DFT results

We ran GGA-PBEsol on In2Al2As3Sb (Amm2, No. 38) and found that its transverse speed of sound in a polycrystal is 2.462 km/s and its elastic Debye temperature is 272.6 K.

When HfZrN2 (P-3m1, No. 164) is calculated with LAK, the density of states within about 0.4 eV of the Fermi level is 0.233 states/eV per atom.

When the (010) surface of NaLiAl2O4 (C2/m) (7.1 Å film) is calculated with GGA-PBE, the electron affinity is 2.22 eV.

When a sheet of r-BN (R3m) (1 layer) is calculated with GGA-PBEsol, the computed smallest direct gap is 4.628 eV. In experiments on BN (hexagonal (layered), P63/mmc), the smallest direct gap is 6.42 eV (film, 300 K, photocurrent excitation spectroscopy).

When CsRbK2Nb4O12 (I4/mmm, No. 139) is calculated with r2SCAN+rVV10, the highest zone-centre vibration of the computed cell is 816.5 cm⁻¹.

When the Ti2CrSi6 (001) surface (C222, No. 21) (6.4 Å film) is calculated with GGA-PBEsol (remark: doubtful: it includes the strain energy of another functional's geometry), the surface energy is 2.17 J/m².

We ran HSE on the corundum-type rhodium(III) oxide (0001) surface (7.0 Å film) and found that its ionization potential is 5.97 eV.

When AgBiAsI (P3m1, No. 156) is calculated with GGA-PBE, the lattice constant a is 4.275 Å, the lattice constant c is 7.521 Å, the density is 7.237 g/cm³, the mean distance to the nearest neighbour is 2.931 Å and the shortest distance between two atoms is 2.897 Å.

We ran PBE+D3 on Cl substituting for S in Bi2Sb2STe5 (Pm) (1 in 4) and found that its computed widest gap near the Fermi level is 0.392 eV and its computed gap between filled and empty levels is 0.000 eV.

When the (010) surface of zirconium diphosphide (ZrP2) (Pnma, No. 62) (7.0 Å film) is calculated with revPBE, the density of states within about 0.2 eV of the Fermi level is 0.288 states/eV per atom.

When the fluorite-type strontium fluoride (110) surface (10.4 Å film) is calculated with GGA-PBE, the surface energy is 0.53 J/m². Experimentally, SrF2 (fluorite, Fm-3m) has a surface energy of 0.42 J/m² (controlled cleavage).

When the (110) surface of zinc-blende CdTe (F-43m) (9.4 Å film) is calculated with HSE, the computed smallest direct gap is 2.148 eV. Experiment gives bulk CdTe (cubic, F-43m) a band gap of 1.45 eV.

We ran PBE+D3 on a sheet of Al3BN4 and found that its electron affinity is 2.40 eV.

When the CoAg (11-20) surface (P-6m2, No. 187) (8.0 Å film) is calculated with GGA-PBEsol, the mean distance to the nearest neighbour is 2.434 Å, the distance between the film's outermost nuclei is 7.079 Å and the shortest distance between two atoms is 2.213 Å.

When the SnGeSeTe (110) surface (P4mm, No. 99) (11.8 Å film) is calculated with GGA-PBEsol, the mean distance to the nearest neighbour is 2.671 Å, the distance between the film's outermost nuclei is 8.993 Å and the shortest distance between two atoms is 2.540 Å.

When a neutral Si vacancy (site 4 of 4) in ZrTiSi4 (Amm2) (54-atom cell, from the pure elements) is calculated with GGA-PBEsol, the formation energy is 1.69 eV.

When LiAgO (I4/mmm, No. 139) is calculated with SevenNet-0 (machine-learned potential), the volume is 13.9 Å³ per atom.

When Ti2Sn2S7Te (Pm) is calculated with PBE+D3(BJ), the lattice constant a is 6.183 Å, the lattice constant b is 3.553 Å and the lattice constant c is 11.87 Å.

We ran GFN1-xTB (tight binding) on AlB5As6 (Pm, No. 6) and found that its volume is 14.4 Å³ per atom.

When the (001) surface of MgPb (C2/m) (16.1 Å film) is calculated with r2SCAN+rVV10 (remark: doubtful: it includes the strain energy of another functional's geometry), the surface energy is 0.50 J/m².

When the MnP-type platinum silicide (001) surface (12.0 Å film) is calculated with GGA-PBEsol (remark: doubtful: it includes the strain energy of another functional's geometry), the surface energy is 1.72 J/m².

When a neutral vacancy on the Hf sublattice in HfZrTiN3 (Imm2, No. 44) (30-atom cell) is calculated with GGA-PBE, the mean outward shift of the defect site's first shell of neighbours is 0.090 Å and the largest shift of a host atom is 0.178 Å.

We ran GGA-PBE on a neutral vacancy on the O sublattice (site 2 of 8) in Zn2InAl3O8 (Cm, No. 8) (28-atom cell) and found that its mean outward shift of the defect site's first shell of neighbours is 0.045 Å and its largest shift of a host atom is 0.638 Å.

We ran GGA-PBEsol on the MnPdTe2 (11-20) surface (P-3m1, No. 164) (8.3 Å film) and found that its mean distance to the nearest neighbour is 2.656 Å, its distance between the film's outermost nuclei is 6.428 Å and its shortest distance between two atoms is 2.606 Å.

We ran DFT-LDA on a sheet of BiVC2 (P63mc) (2 layers) (remark: doubtful) and found that its ionization potential is 6.13 eV.

We ran HSEsol on the (001) surface of Cu2GaAlO4 (Pnnm) (7.3 Å film) and found that its electron affinity is 3.23 eV.

We ran GGA-PBEsol on the neutral Al self-interstitial in alumina (Al2O3) (R3m, No. 160) (35-atom cell) and found that its net spin moment of the cell is 1 μB and its largest spin moment on one atom is 0.041 μB.

We ran GGA-PBE on the (11-20) surface of AlB2-type TiB2 (P6/mmm) (10.6 Å film) (remark: doubtful: it includes the strain energy of another functional's geometry) and found that its surface energy is 4.07 J/m².

When a 2D sheet of cadmium chloride (CdCl2) (R-3m, No. 166) (4 layers) is calculated with MACE-MPA-0+D3(BJ) (machine-learned potential), the cleavage energy is 0.21 J/m².

When Y4Bi3Sb (Pm-3m, No. 221) is calculated with r²SCAN, the bulk modulus is 60 GPa.

When a neutral Si interstitial in Mg2Si (Fm-3m) (24-atom cell) is calculated with HSE, the computed gap between filled and empty levels is 0.000 eV.

We ran PBE+D3(BJ) on a 2D sheet of 3R-molybdenum diselenide (R3m, No. 160) (4 layers) and found that its computed smallest direct gap is 1.336 eV. In the lab, bulk MoSe2 (P63/mmc) shows a smallest direct gap of 1.55 eV (single crystal, 300 K, A exciton transition energy, exciton binding not added, piezoreflectance).